DFT results

We ran SevenNet-0 (machine-learned potential) on SnZnNb4C2 in P-6m2 and found that its elastic stiffness c44 is 39.68 GPa, its isotropic Poisson ratio (VRH) is 0.367, its speed of sound (longitudinal, polycrystalline) is 5.227 km s⁻¹, its polycrystalline shear wave velocity is 2.396 km s⁻¹ and its θ_D^el is 322.3 K.

We ran DFT-r2SCAN on SnSi11 in Pmm2 and found that its shear modulus (VRH average) is 63.59 GPa, its polycrystalline Young's modulus (Hill) is 154.6 GPa, its isotropic Poisson ratio (VRH) is 0.216, its empirical Vickers hardness estimate is 9.603 GPa and its speed of sound (longitudinal, polycrystalline) is 7.917 km s⁻¹.

When ordered Mg3In0.5Al0.5 in P4/mmm is calculated with PET-MAD-S 1.6 (machine-learned potential), the volume per atom is 21 A^3/atom.

We ran DFT-r2SCAN on ZnIn2SiN4 in Pm and found that its computed minimum direct band gap is 0.708 eV.

When ZnSr2SbAs in Cmc2_1 is calculated with DFT-PBEsol, the lowest optical phonon frequency at Γ (imaginary shown as negative) is 43.67 cm^-1, the directionally averaged lattice thermal conductivity κ_L at room temperature is 1.341 W/m·K and the mean phonon thermal conductivity κ_ph at room temperature, excluding phonon-isotope scattering is 1.349 W/m·K.

We ran DFT-HSE06 on AlCaNaH6 in F-43m (on the lattice of NaSrAlH6) and found that its computed minimum direct band gap is 3.192 eV.

We ran r²SCAN+SOC on Zn3HgCd2S6 in P3m1 and found that its conduction-band effective mass is 0.16 m_e.

We ran PET-OMat-S (machine-learned potential) on In3Sc6Cd2Mg in C2/m and found that its θ_D^el is 269.0 K.

Measurements on unstrained MnFe2Si (Fm-3m) find a saturation moment per atom of 0.55 μB (polycrystal, 3 K, vibrating sample magnetometry). We ran DFT-HSE06 on MnFe2Si in Fm-3m (+1.6% biaxial strain in the (110) plane, other dimensions held) and found that its net magnetic moment μ is 2.3 Bohr magnetons per atom.

When MgZnSe2 in R-3m (-1.2% biaxial strain in the (10-10) plane) is calculated with DFT (LDA), the E(ε) − E(0) is 2.728 meV atom⁻¹ and the mean in-plane normal stress in the tension-positive convention is -1.929 GPa.

We ran r²SCAN+SOC on TaNbN2 in P-6 and found that its heat of formation is -1.3 eV per atom.

We ran DFT-r2SCAN on orthorhombic ZnAs (-1.6% uniaxial strain along [010]) and found that its maximum first-shell bond length around arsenic is 2.665 Å and its average transverse strain is 0.415 %.

We ran SevenNet-l3i5 (machine-learned potential) on In7Pd5 in I4mm and found that its volume per atom is 21 A^3/atom.

We ran DSH on Hf2N2Se in P6_3/mmc (+0.75% biaxial strain in the (0001) plane) and found that its computed band gap is 1.6 eV.

When Au8OF6 in R-3 is calculated with DFT-PBEsol, the computed band gap is 0.0 eV.

We ran DFT-HSE06 on Ru2YGe2 in I4/mmm (on the lattice of CaRu2Ge2) and found that its lowest optical phonon frequency at Γ (imaginary shown as negative) is 105.0 cm^-1.